DFT results

According to HSE06, corrected for spin-orbit coupling, tetragonal BiOI (P4/nmm) has a calculated Eg^dir of 2.06 eV. Experimentally, it has a smallest direct gap of 1.94 eV (298 K, optical absorption).

At the r2SCAN0 level, NbBr5 (niobium pentabromide) (P-1) (after r2SCAN+rVV10 structural relaxation) shows a calculated Eg^dir of 3.40 eV.

At the PBE0 level, rock-salt cesium fluoride (based on the r2SCAN crystal structure) shows a calculated Eg^dir of 8.30 eV.

According to vdW-DF2, pyrochlore neodymium zirconate (remark: 4f levels left out) has a calculated Eg^dir of 3.61 eV.

According to QSGW with the vertex, Ba2B6O9(OH)4 (P21) (based on the r2SCAN crystal structure) has a calculated Eg^dir of 9.98 eV.

According to DD-r2SCANH with spin-orbit coupling, Tl2Hg3S4 (C2/c) (on the r2SCAN+rVV10 structure) has a calculated Eg^dir of 2.46 eV.

At the HSE06 hybrid DFT level, CdCl2-type cobalt chloride (R-3m) (r2SCAN+U+rVV10 relaxed structure) shows a calculated Eg^dir of 4.25 eV. In the lab, CoCl2 (R-3m) shows an optical gap of 3.35 eV (single crystal, charge-transfer absorption edge).

At the QSGW with the vertex level, HgCl2 (mercuric chloride) (Pnma) (after r2SCAN+rVV10 structural relaxation) shows a calculated Eg^dir of 5.63 eV. As measured, HgCl2 (Pnma) has a band gap of 4.4 eV.

According to HSEsol, CdCl2-type ferrous chloride has a calculated Eg^dir of 3.35 eV.

At the HSE06 hybrid DFT level, tetragonal spinel lithium zinc niobate (P4322) shows a calculated Eg^dir of 4.78 eV.

At the QSGW with the vertex level, rock-salt strontium selenide (after r2SCAN+rVV10 structural relaxation) shows a calculated Eg^dir of 4.79 eV. Experimentally, it has a smallest direct gap of 4.47 eV (NaCl type, single crystal, 2 K, direct gap at X point).

At the HSE06+D3 level, CoGa2O4 (Imma) shows a calculated Eg^dir of 2.71 eV.

At the HSE06 hybrid DFT level, 2H-molybdenum diselenide (after r2SCAN+rVV10 structural relaxation) shows a calculated Eg^dir of 1.82 eV. In experiments on MoSe2 (P63/mmc), the smallest direct gap is 1.47 eV (single crystal, optical absorption).

According to G0W0 from r2SCAN, BiPS4 (bismuth thiophosphate) (Ibca) (after r2SCAN+rVV10 structural relaxation) has a calculated Eg^dir of 2.50 eV.

According to vdW-DF2, In(OH)3 (indium hydroxide) (R-3) has a calculated Eg^dir of 2.53 eV. As measured, In(OH)3 (Im-3) has a band gap of 5.15 eV.

According to QSGW, SnP2S6 (R3) (on the r2SCAN+rVV10 structure) has a calculated Eg^dir of 3.13 eV.

At the G0W0 from r2SCAN, plus r2SCAN's shift by spin-orbit coupling level, K2PdSe10 (Pbam) (on the r2SCAN+rVV10 structure) shows a calculated Eg^dir of 1.77 eV.

At the B3LYP level, cubic ruthenium diselenide shows a calculated Eg^dir of 2.16 eV.

According to G0W0 from r2SCAN, CsYHgSe3 (Cmcm) (after r2SCAN+rVV10 structural relaxation) has a calculated Eg^dir of 2.83 eV. Experiment gives it a band gap of 2.54 eV (single crystal, (001) face, single-crystal optical absorption).

At the CAM-B3LYP level, Ca12Al14O33 (C12A7) (I-4) (based on the r2SCAN crystal structure) shows a calculated Eg^dir of 6.06 eV. In experiments on Ca12Al14O33 (I-43d), the band gap is 6.5 eV (undoped insulator, to cage conduction band).

At the B3LYP level, Tl2CeP2S7 (P21/c) (after r2SCAN+rVV10 structural relaxation) shows a calculated Eg^dir of 3.52 eV.

At the r2SCAN, corrected for spin-orbit coupling level, scheelite-type strontium tungstate shows a calculated Eg^dir of 4.92 eV.

At the G0W0 from HSE06 level, Cs2Hg3S4 (Ibam) (after r2SCAN+rVV10 structural relaxation) shows a calculated Eg^dir of 3.52 eV. In experiments on Cs2Hg3S4 (Ibam), the band gap is 2.81 eV (direct).

According to r2SCAN0, TiOBr (titanium oxybromide) (Pmmn) has a calculated Eg^dir of 3.54 eV. In the lab, TiOBr (Pmmn) shows an optical gap of 2.0 eV (roughly, between 4 and 300 K, by optical transmittance, on a single crystal).

At the BEEF-vdW level, cerussite (PbCO3) (Pnma) shows a calculated Eg^dir of 3.44 eV. Measurements on it find a band gap of 4.4 eV.

At the B3LYP level, AgInTe2 (I-42d) shows a calculated Eg^dir of 1.03 eV. Experiment gives it a smallest direct gap of 1.12 eV (300 K, absorption).

At the revPBE+D3 level, KSb5S8 (Pc) shows a calculated Eg^dir of 1.36 eV. Experimentally, KSb5S8 (Pc) has an optical gap of 1.82 eV (crystalline).

At the r2SCANh level, cubic diamond (carbon) (based on the r2SCAN crystal structure) shows a calculated Eg^dir of 6.67 eV. As measured, it has a smallest direct gap of 7.3 eV (diamond).

At the BEEF-vdW level, monoclinic gallium(III) sulfide (Cc) shows a calculated Eg^dir of 1.70 eV. Experiment gives Ga2S3 (Cc) an optical gap of 3.44 eV (α, monoclinic).

At the CAM-B3LYP level, Cs2AgVS4 (Fddd) (after r2SCAN+rVV10 structural relaxation) shows a calculated Eg^dir of 5.43 eV.

According to PBE0, green phase Er211 (remark: 4f levels left out) has a calculated Eg^dir of 4.56 eV.

At the DFT-LDA level, Rb3Nb2AsSe11 (Cc) shows a calculated Eg^dir of 1.16 eV.